Calculated properties

Calculations on B4 C1 in C2, #5 with HSE06 yield a calculated direct band gap of 3.99 eV. In experiments on B4 C1 (R-3m), the band gap is 2.09 eV (optical measurements).

With HSE06, we obtain for Ga3 O6 Tl1 in Pna21, #33 a calculated direct band gap of 2.74 eV and a calculated E_g (with SOC) of 2.74 eV.

Calculations on O3 W1 in P21/c, #14 with HSE06 yield a calculated direct band gap of 3.11 eV. Experimentally, O3 W1 (monoclinic, P21/c) has a band gap of 2.8 eV.

With HSE06, we obtain for K2NiF4-type Ba2SnO4 a calculated direct band gap of 4.72 eV.

Calculations on MgIn2SnN4 in Pmn21 with HSE06 yield a calculated direct band gap of 1.51 eV and a calculated E_g (with SOC) of 1.51 eV.

With HSE06, we obtain for Ge2Si2O7 in C2/c a calculated direct band gap of 5.50 eV and a calculated E_g (with SOC) of 5.50 eV.

Calculations on Rb4Ge9 in I4mm with HSE06 yield a calculated direct band gap of 1.77 eV.

Calculations on olivine-type Cd2GeO4 in Pnma with HSE06 yield a calculated direct band gap of 2.81 eV and a calculated E_g (with SOC) of 2.81 eV. Measurements on it find a band gap of 3.15 eV (indirect).

Calculations on MgVO2 in I41/amd with HSE06 yield a calculated direct band gap of 3.77 eV.

With r2SCAN+U, we obtain for Ca1 Cu2 O4 in I41/a, #88 a calculated direct band gap of 1.07 eV.

With HSE06, we obtain for Ge9 K2 Rb2 in I4mm, #107 a calculated direct band gap of 1.67 eV.

Calculations on B1 La1 N2 in P-1, #2 with HSE06 yield a calculated direct band gap of 3.41 eV and a calculated E_g (with SOC) of 3.24 eV.

With r2SCAN, we obtain for Mg6Zn2TeSe2S5 in P-4m2 a calculated direct band gap of 2.17 eV.

Calculations on Li1 Na1 O4 Si1 Sr1 in I-4, #82 with r2SCAN yield a calculated direct band gap of 5.78 eV.

With r2SCAN, we obtain for Cu1 P1 S1 Zn2 in P42/nmc, #137 a calculated direct band gap of 0.61 eV.

With HSE06, we obtain for Cd1 Hg3 O16 Pb1 Sn3 Zn4 in P1, #1 a calculated direct band gap of 1.65 eV and a calculated E_g (with SOC) of 1.64 eV.

Calculations on Al1 N5 Na2 O1 Si3 in P31, #144 with HSE06 yield a calculated direct band gap of 5.38 eV.

With HSE06, we obtain for Ge1 In1 O6 Sb1 in P321, #150 a calculated direct band gap of 3.54 eV.

Calculations on Al2 Mg1 Te4 in Fd-3m, #227 with HSE06 yield a calculated direct band gap of 1.42 eV and a calculated E_g (with SOC) of 1.07 eV.

With HSE06, we obtain for Mn1 O2 Zn1 in Pmc21, #26 a calculated direct band gap of 2.25 eV.

With HSE06, we obtain for Cl1 F2 In3 in P21/m, #11 a calculated direct band gap of 1.33 eV and a calculated E_g (with SOC) of 0.23 eV.

With HSE06, we obtain for O2 Si1 in I-43m, #217 a calculated direct band gap of 7.67 eV. Experiment gives O2 Si1 (P42/mnm) an optical gap of 8.75 eV (single crystal, 290 K, optical absorption threshold).

Calculations on ordered In0.25Ga0.25Al0.5N in Pmn21, #31 with HSE06 yield a calculated direct band gap of 3.37 eV.

Calculations on In1 Li1 O4 Zn2 in R-3m, #166 with HSE06 yield a calculated direct band gap of 2.95 eV.